Computed values

compound	symmetry	experimental value	functional	remark	energy of formation [eV/atom]
Mn2Co21B6	Fm-3m, no. 225	-	MACE-MPA-0 (machine-learned potential)	-	-0.17
Cd2Zn8TeS5Se4	Pm, no. 6	-	PET-OMat-S (machine-learned potential)	-	-0.69
zircon-type thorium orthogermanate	-	-	r2SCAN+D3(BJ)	-	-3.04
TiSnSe4	P2/m, no. 10	-	r2SCAN+SOC	doubtful: it includes the strain energy of another functional's geometry	-0.78
hafnium titanate	I-4m2, no. 119	HfTiO4 (orthorhombic alpha-PbO2 type, disordered, Pbcn): formation enthalpy -2034 kJ/mol (powder, 298 K, oxide-melt solution calorimetry with tabulated oxide enthalpies)	GGA-PBEsol	-	-3.28
ScInN2	Pmmn, no. 59	-	r2SCAN+rVV10	doubtful: it includes the strain energy of another functional's geometry	-1.12
B12AsP	R3m, no. 160	-	r2SCAN+D4	-	-0.27
La9Pd5Pt	P1, no. 1	-	SevenNet-l3i5 (machine-learned potential)	-	-0.73